Compound; Space group; System; Functional; Remark; Result; expt.
rhombohedral ordered Li2Se0.5S0.5; R-3m; superlattice with a 1 + 1 repeat; DFT (PBEsol); -; signed birefringence (nε − nω) -0.004; -
ZnAl2O4 spinel; Fd-3m; +2.4% uniaxial strain along [001], other dimensions held; DFT (PBEsol); -; "E(ε) − E(0) 4.314 meV per atom; axial stress under uniaxial loading (tensile positive) 6.679 GPa"; -
3C-SiC; F-43m; +2% biaxial strain in the (110) plane; DFT (PBE); -; calculated Eg 1.22 eV; unstrained SiC (3C, F-43m): band gap 2.36 eV (approximate)
WMoCSi; P3m1; -; DFT (PBEsol); -; "near-Fermi-level density of states (DOS, window half-width ≈ 0.2 eV) 0.344 states/eV per atom; Fermi-surface average of vF 4.437 10⁵ m/s; arithmetic mean of the Voigt and Reuss shear moduli 170.3 GPa; Hill-averaged Young's modulus 426.7 GPa; elastic tensor component C11 445.9 GPa; elastic tensor component C12 182.5 GPa"; -
rock salt lithium chloride; Fm-3m; (001) plane strained biaxially by +1.2%; DFT (PBEsol); without LO-TO splitting; highest phonon wavenumber at q = 0 (without LO–TO splitting) 230 cm^-1; LiCl (Fm-3m): highest zone-centre phonon 201 cm⁻¹ (film, far-infrared transmission)
monoclinic CuAl5; P2/m; -; DFT (PBE); -; atomic volume 15.6 Å³ per atom; -
wurtzite boron monophosphide; P6_3mc; -; DFT (PBEsol); -; "arithmetic mean of the Voigt and Reuss shear moduli 164.1 GPa; Hill-averaged Young's modulus 372.2 GPa; elastic tensor component C11 412.9 GPa; elastic tensor component C12 62.72 GPa; elastic tensor component C13 27.17 GPa"; BP (F-43m): shear modulus 136 GPa, Young's modulus 324 GPa
tetragonal TiRhAl2; P4/mmm; -; DFT (PBEsol); -; E_f -0.64 eV per atom; -
trigonal GaAl2N3; P3m1; under biaxial strain of -3% in the (0001) plane, other dimensions fixed; PET-OMAD-S+D3(BJ) (machine-learned potential); -; "E(ε) − E(0) 31.88 meV per atom; mean biaxial stress (tension positive) -17.11 GPa"; -
InScN2; P3m1; -; DFT (PBEsol); -; atomic volume 14.7 Å³ per atom; -
KTaO3; Pm-3m; -; WC; -; calculated minimum vertical band gap 2.753 eV; smallest direct gap 4.15 eV (295 K, spectroscopic ellipsometry)
common salt (NaCl); -; (001) plane strained biaxially by -0.75%; GW (G₀W₀@PBE); -; calculated minimum vertical band gap 8.128 eV; unstrained NaCl (Fm-3m): band gap 8.5 eV
trigonal ordered AlAs0.5P0.5; P3m1; -; PET-OMAD-S (machine-learned potential); -; B0 74 GPa; -
cubic diamond (carbon); -; 4 GPa; GW (G₀W₀@LDA); -; calculated minimum vertical band gap 7.397 eV; C (Fd-3m): smallest direct gap 7.06 eV (extrapolated to 0 K, by spectroscopic ellipsometry, on type IIa diamond, or 7.14 eV by another analysis of the spectra)
tetragonal ordered Ba0.5Ca0.5S; P4/mmm; -; DFT (PBE); -; calculated Eg 2.22 eV; -
cubic ordered Sn0.5Ge0.5; F-43m; (001) plane strained biaxially by +3%; GFN1-xTB (tight binding); -; "E(ε) − E(0) 10.59 meV per atom; mean biaxial stress (tension positive) 1.966 GPa"; -